{"compound": "VCo₂Ni (0001) surface", "space_group": "R3̄m", "system": "slab thickness = 12.0 Å", "method": "PBEsol", "remark": "doubtful", "N(E) within ~0.2 eV of EF [states/eV per atom]": 0.875, "spin polarisation in the vicinity of the Fermi level [%]": -54.34, "largest local magnetic moment (spin contribution) [Bohr magnetons]": 1.049}
{"compound": "Sc₃Ni₈In", "space_group": "P3m1", "system": "V_{Sc}⁰ (next to 12 Ni and 4 Sc), 36-site supercell, all Δμ = 0 relative to the elemental phases", "method": "HSE06", "remark": "doubtful: it includes the strain energy of another functional's geometry", "energy of formation [eV]": 2.42}
{"compound": "K₄PbF₆", "space_group": "R3̄c", "system": "Cuᵢ⁰, supercell of 44 atoms", "method": "HSE06", "calculated largest spacing between adjacent energy levels near the Fermi level [eV]": 1.805, "calculated gap between the highest occupied and lowest unoccupied levels [eV]": 1.688, "net magnetic moment of the simulation cell (spin only) [Bohr magnetons]": 1, "largest local magnetic moment (spin contribution) [Bohr magnetons]": 0.259}
{"compound": "Ru₄Rh₃Co₅", "space_group": "P3m1", "system": "Pd_{Ru} (site 1 of 4), Pd doping level: 8.33%", "method": "HSE06", "N(E) within ~0.4 eV of EF [states/eV per atom]": 0.565, "spin polarisation in the vicinity of the Fermi level [%]": -8.28, "net magnetic moment of the simulation cell (spin only) [Bohr magnetons]": 43.41, "largest local magnetic moment (spin contribution) [Bohr magnetons]": 2.343}
{"compound": "Y₃Zn₂Ga (110) surface", "space_group": "P4/mmm", "system": "slab thickness = 9.9 Å", "method": "HSE06", "remark": "doubtful: it includes the strain energy of another functional's geometry", "E_surf [J/m^2]": 1.16}
{"compound": "Sb₈Se₃", "space_group": "C2/m", "system": "S_{Se} (3-fold site), site fraction 1/9", "method": "rVV10", "substitution energy E_sub [eV]": -0.09}
{"compound": "Pt₅Al₃", "space_group": "Pbam", "system": "Ag_{Pt} (next to 5 Al and 7 Pt), site fraction 1/20", "method": "r2SCAN", "substitution energy E_sub [eV]": 1.33}
{"compound": "InGa5Sb6", "space_group": "R3", "system": "neutral Sb interstitial, 24-atom cell, from the pure elements", "method": "AM05", "remark": "doubtful: it includes the strain energy of another functional's geometry", "energy of formation [eV]": 2.44}
{"compound": "SrNi4Ga2", "space_group": "I4/mcm", "method": "PBEsol", "N(E) within ~0.4 eV of EF [states/eV per atom]": 0.803, "shear modulus (VRH average) [GPa]": 33.66, "VRH-averaged elastic modulus E [GPa]": 92.40, "C11 [GPa]": 187.1, "C12 [GPa]": 72.71, "C13 [GPa]": 86.51}
{"compound": "AgTeI", "space_group": "C2/m", "method": "PBEsol", "lowest zone-center optical phonon frequency (negative if imaginary) [cm^-1]": 38.38}
{"compound": "V3FePt12", "space_group": "P4/mmm", "method": "r2SCAN", "bulk modulus B0 [GPa]": 250}
{"compound": "HgZn₂Te₃ (112̄0) surface", "space_group": "P3m1", "system": "slab thickness = 4.4 Å", "method": "HSE06@PBE", "IP [eV]": 5.76}
{"compound": "Sc₄GeS₂", "space_group": "P2₁/m", "method": "r2SCAN", "N(E) within ~0.4 eV of EF [states/eV per atom]": 0.593}
{"compound": "LaRu2GeSi", "space_group": "I4mm", "system": "(100) surface, 8.5 Å film", "method": "HSE12", "calculated band gap Eg [eV]": 0.00}
{"compound": "LaPdAs", "space_group": "P6₃/mmc", "system": "Zn_{As}, site fraction 1/8", "method": "BEEF-vdW", "remark": "doubtful: the average over energy may be far from the value at the Fermi level itself, and can even change the other way", "N(E) within ~0.4 eV of EF [states/eV per atom]": 0.418}
{"compound": "Ca₃SeTe₂", "space_group": "P3̄m1", "method": "LDA", "effective mass of electrons [m₀]": 0.34}
{"compound": "Sc₂Sb", "space_group": "P4/nmm", "method": "r2SCAN", "cell parameter a [Å]": 4.219, "cell parameter along the c axis [Å]": 7.810, "theoretical density [g cm⁻³]": 5.058, "average nearest-neighbor distance [Å]": 2.953, "smallest interatomic separation [Å]": 2.939, "experimental value": "a = 4.211, c = 7.814 Å (293 K, diffraction)"}
{"compound": "Ba₄IrCuZn₂", "space_group": "P6̄m2", "method": "r2SCAN+SOC", "N(E) within ~0.4 eV of EF [states/eV per atom]": 0.763}
{"compound": "ZrAuZn₂ (110) surface", "space_group": "F4̄3m", "system": "slab thickness = 9.1 Å", "method": "PBEsol", "E_surf [J/m^2]": 1.37}
{"compound": "TaPt", "space_group": "Pmma", "method": "HSE06", "remark": "doubtful: it includes the strain energy of another functional's geometry", "heat of formation [eV atom⁻¹]": -0.73}
{"compound": "beta-HCoO₂ (112̄0) surface", "system": "slab thickness = 11.4 Å", "method": "HSE06", "IP [eV]": 6.45}
{"compound": "NaCuF₃", "space_group": "Pnma", "method": "PBEsol", "remark": "doubtful: it relaxed to a cell whose proportions differ from the given one's by over 8%", "volume per atom [Å³ per atom]": 11.5}
{"compound": "Fe₂NiAs", "space_group": "I4̄", "method": "PET-OMat-S (machine-learned potential)", "C44 [GPa]": 51.35, "Poisson's ratio (Voigt–Reuss–Hill average)": 0.348, "longitudinal sound velocity vl (polycrystalline) [km/s]": 4.832, "S-wave velocity of the polycrystalline material [km/s]": 2.330, "Debye temperature from elastic wave velocities [K]": 337.9}
{"compound": "Ca₂AgAl₇", "space_group": "P4mm", "system": "V_{Ag}⁰, supercell of 40 atoms", "method": "LDA", "N(E) within ~0.4 eV of EF [states/eV per atom]": 0.295}